DFT results

1. Hf3SnS8 [#164], (0001) biaxial strain, ε = +3%: GLLB-SC conduction-band effective mass 0.67 mₑ
2. Al3NP2 [#156]: GGA-PBE frequency of the lowest Γ-point optical mode (negative values denote imaginary frequencies) 93.28 1/cm
3. B2 NiMn [#221], -3% strain applied along the [111] axis: GGA-PBEsol magnetic moment per atom 2.1 μB/atom
4. SiSe2 [Ibam], +1.5% biaxial strain in the (100) plane: PBE+D3 atomic volume 29 Å^3/atom [expt.: unstrained SiSe2 (Ibam): volume 28.25 Å³/atom (diffraction)]
5. K3TaNb2O9 [#65], uniaxial [010] strain of +1%, laterally clamped: LDA computed Eg^dir 1.820 eV
6. CoAl3 [#221], +3% strain applied along the [111] axis: CHGNet 0.3.0 (machine-learned potential) frequency of the lowest Γ-point optical mode (negative values denote imaginary frequencies) -115.9 1/cm
7. Pb2TiSnO6 [Pmm2]: GGA-PBE computed E_gap 1.9 eV
8. MnHg3OF6 [#186]: PBE+U magnetic moment per atom 0.5 μB/atom
9. Na2TaNbO6 [R3], +0.75% biaxial strain in the (0001) plane: GGA-PBE (remark: doubtful: the k-points may have missed a band edge, or a crossing of bands) conduction-band effective mass 2.98 mₑ
10. CoPtSi2 [#4]: PET-OMat-S (machine-learned potential) shear modulus (VRH average) 38.72 GPa, VRH-averaged elastic modulus E 108.8 GPa
11. Hf3Ta2S2Se8 [#8], (010) biaxial strain, ε = +1%: PBE+D3(BJ) density of states N(E) averaged over approximately EF ± 0.4 eV 0.316 states/eV per atom, E(ε) − E(0) 1.215 meV per atom, avg. in-plane stress (+ = tension) 0.911 GPa
12. NbTaV2O8 [#47]: GGA-PBE crystallographic density Dx 6.202 g/cm3, mean nearest-neighbor separation 1.997 Å, unit-cell edge length a 2.998 Å, cell length b 6.697 Å, cell parameter along the c axis 6.718 Å, mean bond length between the Ta site and its 6 nearest neighbours 2.006 Å
13. ordered ZnS0.5Te0.5 [#115], -2.25% (110) biaxial strain, out-of-plane dimension fixed: GLLB-SC hole eff. mass (directional harmonic avg.) 0.276 mₑ
14. ordered Cs0.5Rb0.5I [#164]: GGA-PBEsol static dielectric constant 6
15. BaSrZrNbO6 [#216]: LDA density of states N(E) averaged over approximately EF ± 0.2 eV 0.209 states/eV per atom
16. YSc2In2N5 [#166], (11-20) biaxial strain, ε = +1%: GGA-PBEsol hole eff. mass (directional harmonic avg.) 0.418 mₑ, E(ε) − E(0) 2.779 meV per atom, avg. in-plane stress (+ = tension) 3.824 GPa